| compound | symmetry | case | theory | remark | result | expt. |
|---|---|---|---|---|---|---|
| TaNbN2 (tantalum niobium nitride) | P3m1 | - | r2SCAN meta-GGA | - | energy of formation -1.31 eV per atom | - |
| GeSiCSn | Pmm2 | 3 GPa | LAK | - | density of states within about 0.2 eV of the Fermi level 0.224 states/eV per atom; mean Fermi velocity 9.099 10⁵ m/s | - |
| W2CO | Cc | - | GGA-PBEsol | - | theoretical band gap 0.00 eV | - |
| nantokite (CuCl) | - | - | GFN1-xTB (tight binding) | - | volume 20.9 Å³ per atom | volume = 19.90 Å³/atom (diffraction) |
| CuPt-ordered AlGaAs2 | R3m | - | MACE-MPA-0 (machine-learned potential) | - | energy of formation -0.42 eV per atom | - |
| WMoTe4 | - | sheet, +1.2% biaxial strain in its plane | LDA+SOC | - | electron affinity 4.15 eV | - |
| half-Heusler MnPtSn | F-43m | - | GGA-PBEsol | - | lowest optical phonon at the zone centre (negative if imaginary) 169.4 cm⁻¹ | - |
| 4H-ZnS | P63mc | input structure: variant 2 in space group P63mc | rVV10 | doubtful: it includes the strain energy of another functional's geometry | energy of formation -0.92 eV per atom | ZnS (F-43m): formation enthalpy = -206 kJ/mol (298 K, thermochemical tables) |
| SnSi2O6 | C2 | uniaxial ε_[100] = +1%, ε⊥ = 0 | rigid-ion Morse (force field) | - | energy relative to the unstrained cell 0.226 meV/atom; uniaxial stress, positive in tension 0.535 GPa | - |
| PtGeNi2Si4 | P2/m | - | SevenNet-l3i5 (machine-learned potential) | without LO-TO splitting | top optical phonon 386 cm⁻¹ | - |
| GeSiO4 | I-4 | +2.25% biaxial strain in the (001) plane | PET-MAD-S 1.6 (machine-learned potential) | - | energy relative to the unstrained cell 1.971 meV/atom; mean in-plane stress, positive in tension 0.963 GPa | - |
| Sn5Si3 | P-43m | - | PET-MAD-S 1.6 (machine-learned potential) | - | volume 29.3 Å³ per atom | - |